At the RPBE level, T′-Nd2CuO4 [I4/mmm] shows a lattice parameter along the a axis of 4.016 Å and a c of 12.504 Å. In experiments on it, a = 3.94, c = 12.15 Å (tetragonal).
At the RPBE level, Rb2CuCl4 [Cmce] shows a lattice parameter along the a axis of 16.054 Å, a lattice parameter b of 7.719 Å and a c of 7.719 Å. In experiments on it, a = 15.54 Å (295 K, neutron powder diffraction, on the paper's own axes).
According to rVV10, Fe2BP3O12 [P63/m, no. 176] has a lattice parameter along the a axis of 8.068 Å and a c of 7.504 Å. Measurements on it find a = 8.035, c = 7.416 Å (hexagonal, single crystal).
At the vdW-DF3-opt2 level, BiTeI [P3m1] shows a lattice parameter along the a axis of 4.368 Å and a c of 6.875 Å. Measurements on BiTeI (P3m1) find a = 4.339, c = 6.854 Å (hexagonal layered polar ambient-pressure phase, x-ray diffraction).
According to DFT (PBE), FeV2O4 (iron vanadium oxide) [Fd-3m, no. 227] has a lattice parameter along the a axis of 8.410 Å. As measured, it has a = 8.454 Å (cubic spinel, 298 K).
According to DFT (PBE), Yb2Ni12P7 (ytterbium nickel phosphide) [P-6, no. 174] has a lattice parameter along the a axis of 9.064 Å and a c of 3.659 Å. When it is measured, a = 9.051, c = 3.658 Å (diffraction).
At the B3LYP level, Cs2AgF4 (cesium silver fluoride) [Cmce, no. 64] shows a lattice parameter along the a axis of 14.368 Å, a lattice parameter b of 6.682 Å and a c of 6.682 Å.
At the revPBE level, MgGa2S4 [C2/c] shows a lattice parameter along the a axis of 13.273 Å, a lattice parameter b of 23.061 Å, a c of 6.521 Å and an interaxial angle β of 108.02 °.
According to rev-vdW-DF2, Cs5P5Se12 [P-4, no. 81] has a lattice parameter along the a axis of 13.831 Å and a c of 7.542 Å. Experimentally, it has a = 13.968, c = 7.546 Å (292 K, diffraction).
At the r2SCAN+D4 level, NbBr5 (niobium bromide) [P-1, no. 2] shows a lattice parameter along the a axis of 6.575 Å, a lattice parameter b of 7.154 Å, a c of 9.716 Å, a unit cell angle ∠(b, c) of 109.00 °, an interaxial angle β of 90.94 ° and a lattice angle γ of 116.12 °.
At the rev-vdW-DF2 level, the Hf-Au compound HfAu [P4/nmm, no. 129] shows a lattice parameter along the a axis of 3.485 Å and a c of 6.317 Å. When it is measured, a = 3.46 Å (TiCu type (B11)).
According to AM05, the Au-Hf-Al compound Au2HfAl [Fm-3m, no. 225] has a lattice parameter along the a axis of 6.529 Å. Experimentally, it has a = 6.55 Å (Cu2AlMn type, from two-phase alloy of this nominal composition, X-ray powder diffraction).
At the AM05 level, Cs2HgSn3Se8 (cesium mercury tin selenide) [P212121, no. 19] shows a lattice parameter along the a axis of 8.073 Å, a lattice parameter b of 13.568 Å and a c of 18.720 Å. When Cs2HgSn3Se8 (P212121) is measured, a = 7.92, b = 12.666, c = 18.538 Å (293 K, diffraction, on the paper's own axes).
According to BLYP, B1 MnO has a lattice parameter along the a axis of 4.485 Å. Experiment gives it a = 4.445 Å (NaCl type, defective or distorted structure).
According to HSE06+D3, orthorhombic SiSe2 has a lattice parameter along the a axis of 5.712 Å, a lattice parameter b of 9.527 Å and a c of 5.791 Å. Experimentally, SiSe2 (Ibam) has a = 5.76, b = 6.03, c = 9.76 Å (diffraction, on the paper's own axes).
According to rVV10, Cs2SnP2Se6 [P21/c, no. 14] has a lattice parameter along the a axis of 10.152 Å, a lattice parameter b of 13.074 Å, a c of 11.035 Å and an interaxial angle β of 93.44 °.